First-principles data

At the PET-OMAD-S (machine-learned potential) level, ZrTiN$_2$ in R$\bar{3}$m shows a volume per atom of 11 Å³ per atom.
At the GGA-PBEsol level, Ti$_8$CN$_3$ in Cmmm shows a volume per atom of 12 Å³ per atom.
According to PET-OMat-S (machine-learned potential), In2Sb2Se3Te3 in Imm2 has a volume per atom of 29 Å³ per atom.
At the DFT-LDA level, S in P3121 shows a volume per atom of 21 Å³ per atom. Experiment gives S (Fddd) a volume of 25.52 Å³/atom (diffraction).
At the GGA-PBE level, SbAs$_3$ in R$\bar{3}$m shows a volume per atom of 25 Å³ per atom.
At the rigid-ion Morse (force field) level, SnGeO$_4$ in P$\bar{4}$2$_1$m shows a volume per atom of 11 Å³ per atom.
According to SevenNet-l3i5 (machine-learned potential), CrB-type SrSi in Cmcm has a volume per atom of 28 Å³ per atom. In the lab, SrSi (Cmcm) shows a volume of 27.64 Å³/atom (diffraction).
At the GGA-PBEsol level, CdSnO2 in Cm shows a volume per atom of 18 Å³ per atom.
According to GGA-PBEsol, lutetium nickel borocarbide in I4/mmm has a volume per atom of 10 Å³ per atom.
At the MACE-MPA-0 (machine-learned potential) level, WPtNi in Imm2 shows a volume per atom of 14 Å³ per atom.
At the PET-OMat-S (machine-learned potential) level, FePtNi$_2$ in Pmmm shows a volume per atom of 12 Å³ per atom.
At the DFT-LDA level, hcp elemental ruthenium in P6$_3$/mmc shows a volume per atom of 13 Å³ per atom. Experiment gives it a volume of 13.57 Å³/atom (diffraction).